DFT results

We ran r²SCAN with HSE06 band edges on H at an interstitial site (H_i) in O8ScSe2V in P21/c, no. 14 and found that its no. of unpaired e⁻ (charge +1) is 0.00 and its no. of unpaired e⁻ (charge 0) is 1.
When interstitial Mo (Mo_i) in α-molybdenum ditelluride is calculated with HSE06, the ε(2+/+) − Ev is 0.29 eV, the Ec − ε(2+/+) is 0.92 eV, the ε(+/0) − Ev is 0.77 eV, the Ec − ε(+/0) is 0.44 eV, the ε(0/−) − Ev is 0.87 eV and the Ec − ε(0/−) is 0.34 eV.
When interstitial S (S_i) in thallium bismuth sulfide (TlBiS2) in R-3m, no. 166 (in the growth regime where the defect forms most readily) is calculated with r²SCAN+rVV10 with HSE06 band edges, the E_form (EF at midgap) is 1.02 eV.
We ran r2SCAN on the LaPRh(1 0 1) surface in I41md, no. 109 (terminated by La over Rh and, on the other side, terminated by La over P) and found that its mean surface energy γ is 1.30 J/m^2 and its mean direction-averaged surface stress (tensile positive) is 1.3 N/m.
When the LaNiO4(0 1 1) surface in P-1, no. 2 (terminated by half a plane of O over O, from the bulk band edges) is calculated with r²SCAN+U, the electron affinity is 4.97 eV.
When Cs2MnS4V in Fddd, no. 70 is calculated with r²SCAN+rVV10, the calculated minimum direct band gap is 0.78 eV.
We ran r2SCAN on calcium-ferrite-type CaGa2O4 and found that its minimum Ga–O interatomic distance is 1.95 angstrom and its minimum Ca–O interatomic distance is 2.34 angstrom.
When Cl on O's site in MgCd3O4 in P-43m is calculated with HSE06, the ε(+/0) − Ev is 1.80 eV and the Ec − ε(+/0) is 0.03 eV.
We ran r²SCAN+U on a neutral O-site vacancy (V_O) in iron tellurate (Fe2TeO6) in P42/mnm, no. 136 (Wyckoff position 8j (0.31, 0.31, 0.34), O-rich limit) and found that its change in total magnetic moment is 0.0 Bohr magnetons.
We ran r²SCAN with HSE06 band edges on a Ba-site vacancy (V_Ba) in BaGe2P2 in P42mc, no. 105 (Wyckoff position 2a (0, 0, 0)) and found that its ε(0/−) − Ev is 0.01 eV, its Ec − ε(0/−) is 1.24 eV, its ε(−/2−) − Ev is 0.05 eV and its Ec − ε(−/2−) is 1.20 eV.
When vacancy-mediated Si diffusion on the Ga sublattice in gallium phosphide (GaP) (charge state -2) is calculated with r2SCAN (remark: this method missed its lab check), the three-dimensional diffusion barrier is 2.55 eV.
We ran r²SCAN+rVV10 on a neutral S-site vacancy (V_S) in Ag2SSe2Sn in Cmc21, no. 36 (S-rich limit) and found that its unrelaxed defect formation energy is 2.71 eV and its change in total magnetic moment is 0.0 Bohr magnetons.
We ran HSE06 on Hf-site Sc (Sc_Hf) in ferroelectric orthorhombic hafnia and found that its ε(+/−) − Ev is 0.96 eV and its Ec − ε(+/−) is 5.12 eV.
When Rh on the Sr site (Rh_Sr) in O6RhSbSr2 in P21/c, no. 14 is calculated with r²SCAN with HSE06 band edges, the no. of unpaired e⁻ (charge +1) is 0.00 and the no. of unpaired e⁻ (charge 0) is 1.
We ran r²SCAN with HSE06 band edges on Sb on Ge's site in Y3CuGeS7 in P63 (in the growth that favours it most) and found that its formation energy E_f of the defect with charge +1 for a Fermi level at the top of the valence band is -0.14 eV, its formation energy E_f of the defect with charge 0 for a Fermi level at the top of the valence band is 1.45 eV and its formation energy E_f of the defect with charge -1 for a Fermi level at the top of the valence band is 3.21 eV.
We ran r²SCAN+rVV10 with HSE06 band edges on Zn-site Cr (Cr_Zn) in ordered Cd0.5Zn0.5Te in R3m, no. 160 (remark: further charges may be stable) and found that its no. of unpaired e⁻ (charge +1) is 3, its no. of unpaired e⁻ (charge 0) is 4 and its no. of unpaired e⁻ (charge -1) is 5.
When interstitial Sc (Sc_i) in calcite-type scandium borate is calculated with r²SCAN with HSE06 band edges, the zero-phonon line energy E_ZPL for capture of a hole by the defect with charge +2 is 4.34 eV, the E_rel (h⁺ capture at q = +2) is 1.09 eV, the average phonon energy for hole capture in charge state +2 is 76 meV, the HR factor S, lower limit (h⁺ capture, charge state +2) is 14.3, the crossing-point barrier for nonradiative multiphonon hole capture by the center in charge state +2 is 2.42 eV and the Eem (radiative h⁺ capture, initial charge +2) is 3.25 eV.
When Ga-site Mg (Mg_Ga) in Ga5La3O14Sn in P321, no. 150 (3f site at (0.76, 0, 0.5)) is calculated with r²SCAN with HSE06 band edges (remark: By its imaginary polar vibration the perfect crystal would distort at 0 K, and these numbers are for the undistorted form), the ε(+/0) − Ev is 0.81 eV, the Ec − ε(+/0) is 4.37 eV, the ε(0/−) − Ev is 1.11 eV and the Ec − ε(0/−) is 4.06 eV.
We ran HSE06 on S migration by the interstitial mechanism in SiC in F-43m (3C, charge 0) (remark: r2SCAN's barrier changed by +0.32 eV from the smaller supercell to the larger, so it may not be converged in the cell's size) and found that its three-dimensional migration energy is 1.39 eV.
We ran r²SCAN+rVV10 on PPdSr5 in P21/m, no. 11 and found that its interlayer spacing in the crystal is 7.17 angstrom and its closest atomic contact between neighboring layers is 4.11 angstrom.
When the B24CMg2(1 0 0) surface in P-4n2, no. 118 (terminated by Mg2C over 2 B, from the bulk band edges) is calculated with r2SCAN, the electron affinity is 1.77 eV.
We ran r2SCAN on the NbO-type tungsten mononitride(1 1 0) surface (terminated by half a plane of W2N2 over WN) and found that its shift of the outer W atoms toward the vacuum, relative to the slab midplane is -0.29 angstrom and its shift of the outer N atoms toward the vacuum, relative to the slab midplane is 0.12 angstrom.
When the CuLaO8W2(1 0 -1) surface in P-1, no. 2 (terminated by O over O, from the bulk band edges) is calculated with r2SCAN, the IP is 5.51 eV.
We ran r2SCAN on a random alloy of AuAlIn in Fm-3m and found that its average Au–Al nearest-neighbor distance is 2.66 angstrom and its average Au–In nearest-neighbor distance is 2.79 angstrom.
When the rhombohedral silver antimony telluride(10-11) surface (terminated by half a plane of Ag over Te) is calculated with r²SCAN+rVV10, the E_vac − EF is 4.66 eV.
When Dy-site Mg (Mg_Dy) in DyPS4 in I41/acd, no. 142 (Wyckoff site 8a, (x, y, z) = (0, 0.25, 0.38), atomic chemical potentials minimizing the defect formation energy) is calculated with r²SCAN with HSE06 band edges, the formation energy E_f of the defect with charge +1 for a Fermi level at the top of the valence band is 1.06 eV, the formation energy E_f of the defect with charge 0 for a Fermi level at the top of the valence band is 1.40 eV and the formation energy E_f of the defect with charge -1 for a Fermi level at the top of the valence band is 2.17 eV.
When the CrF8Sc2(2 2 1) surface in C2/m, no. 12 (terminated by F (out of CrF2) over 2 F, Sc (out of ScF) and ScF and, on the other side, terminated by F (out of ScF) over CrF (out of CrF2) and 2 F) is calculated with r²SCAN+U, the mean surface energy γ is 0.45 J/m^2 and the mean direction-averaged surface stress (tensile positive) is 0.5 N/m.
When SrFe2(P2O7)2 in P-1 is calculated with r²SCAN+U, the atomic volume is 12.3 Å^3/atom. As measured, SrFe2(P2O7)2 (P-1) has a volume of 12.15 Å³/atom (298 K, diffraction).
When Cu-site Mg (Mg_Cu) in BeCu2Se4Sn in I-4, no. 82 (Wyckoff position 2a (0, 0, 0)) is calculated with r²SCAN with HSE06 band edges, the ε(+/0) − Ev is 1.19 eV and the Ec − ε(+/0) is 0.01 eV.
We ran r²SCAN+rVV10 with HSE06 band edges on a Se-site vacancy (V_Se) in La3Se6Y in P21/c, no. 14 (4e (0.26, 0.68, 0.08)) and found that its no. of unpaired e⁻ (charge +2) is 0.00, its no. of unpaired e⁻ (charge +1) is 1 and its no. of unpaired e⁻ (charge -1) is 1.
When Ga vacancy in GaSe in P-6m2 (site 2g at 0 0 0.08) is calculated with r²SCAN+rVV10 with HSE06 band edges (remark: further charges may be stable), the zero-phonon line energy E_ZPL for capture of a hole by the defect with charge -2 is 1.60 eV, the E_rel (h⁺ capture at q = -2) is 0.34 eV, the average phonon energy for hole capture in charge state -2 is 13 meV, the HR factor S, lower limit (h⁺ capture, charge state -2) is 26.8, the crossing-point barrier for nonradiative multiphonon hole capture by the center in charge state -2 is 1.19 eV and the Eem (radiative h⁺ capture, initial charge -2) is 1.27 eV.
When the Fe5O16P4(0 1 -1) surface in P-1, no. 2 (terminated by FeO over O) is calculated with r²SCAN+U, the energy of occupied surface states above the valence band maximum is 0.16 eV and the direction-averaged surface stress (tensile positive) is -0.1 N/m.